crystal, symmetry, case, functional, remark, mean electron effective mass [electron masses], experiment
TiSr2GeO6, Fm-3m, -, PBE+U, -, 0.49, -
LaPbAlTiO6, F-43m, -, DFT-PBE, -, 1.50, -
ZrGe5N8, R-3m, -, rev-vdW-DF2, -, 0.12, -
ZnMgSi2As4, I-4, -1.2% uniaxial strain along [110], DFT-r2SCAN, doubtful, 0.31, -
GaAgSeS, I212121, -2% biaxial strain in the (001) plane, DFT-PBEsol, -, 0.08, -
TaScO4, Cmc21, -, DFT-PBE, doubtful, 2.18, -
rock-salt AgCl, Fm-3m, "+2.4% biaxial strain in the (111) plane, other dimensions held", WC+SOC, -, 0.26, unstrained AgCl (Fm-3m): electron mass 0.302 m_e
ordered Sn0.2Si0.8C, R3m, -, PW91, -, 0.39, -
TiO2, P3221, +1.6% biaxial strain in the (0001) plane, DFT-PBEsol, -, 1.14, "unstrained TiO2 (anatase, I41/amd): electron mass 1 m_e (single crystal)"
MgZnSc4O8, F-43m, -, DFT-PBE, -, 0.55, -
TiAl2PbO6, I-42m, at 15 GPa, AM05, -, 1.35, -
AlGaYN3, Imm2, on the lattice of InGaAlN3, DFT-PBE, -, 0.43, -
SiH, P-3m1, -3% biaxial strain in the (0001) plane, DFT-r2SCAN, -, 0.29, -
MoW2O9, Cmmm, +1.2% biaxial strain in the (001) plane, DFT-PBEsol, doubtful: the gap is so narrow that the bands may be inverted, 0.23, -
β-tridymite SiO2, -, at 2 GPa, DFT-r2SCAN, -, 0.61, "SiO2 (amorphous): electron mass 0.5 m_e (film, tunnelling effective mass, thermally grown thin oxide, Fowler-Nordheim tunnelling)"
MgO, Fm-3m, "+3% uniaxial strain along [111], other dimensions held", WC, -, 0.33, -
Sc2GaAlO6, P-6m2, -0.8% uniaxial strain along [0001], DFT-PBEsol, -, 0.54, -
WSSe, -, "two-dimensional crystal, +4% uniaxial strain along a shortest lattice vector, other dimensions held", vdW-DF-C09, -, 0.33, -
NbInMg4O8, I-4, -, DFT (LDA), -, 0.41, -
SnTi2Ba3O9, Cmmm, "+2.4% uniaxial strain along [100], other dimensions held", DFT-PBE, -, 2.46, -
HfGeSi2O8, Imm2, -, DFT-PBEsol, -, 0.37, -
TiZrN2O, Cc, -, DFT-r2SCAN, -, 1.34, -
hexagonal La2O3, -, +0.8% biaxial strain in the (0001) plane, DFT-PBEsol, -, 1.24, -
ferroelectric LiNbO3, R3c, +1% uniaxial strain along [1-100], DFT-PBE, doubtful, 1.43, -
ordered Sn0.4Si0.6O2, C2, -, DFT-PBE, doubtful: it relaxed to a cell whose proportions differ from the given one's by over 8%, 0.81, -
Mo2V2O11, R-3m, -, PBE+D3(BJ), -, 0.65, -
ordered In0.75Al0.25N, Pm, +3% biaxial strain in the (001) plane, DFT-r2SCAN, -, 0.09, -
HfPN3, Amm2, -, AM05, -, 0.53, -
TaBiPb2O6, Amm2, -, DFT-PBE, -, 0.52, -
ordered Hf0.25Zr0.75O2, Amm2, +0.5% biaxial strain in the (010) plane, DFT-r2SCAN, -, 0.89, -
AlGa2In3N6, Cm, +1% uniaxial strain along [001], DFT-PBE, -, 0.08, -
ordered GaSe0.5S0.5, P3m1, "-4.5% biaxial strain in the (0001) plane, other dimensions held", r²SCAN+rVV10, -, 0.44, -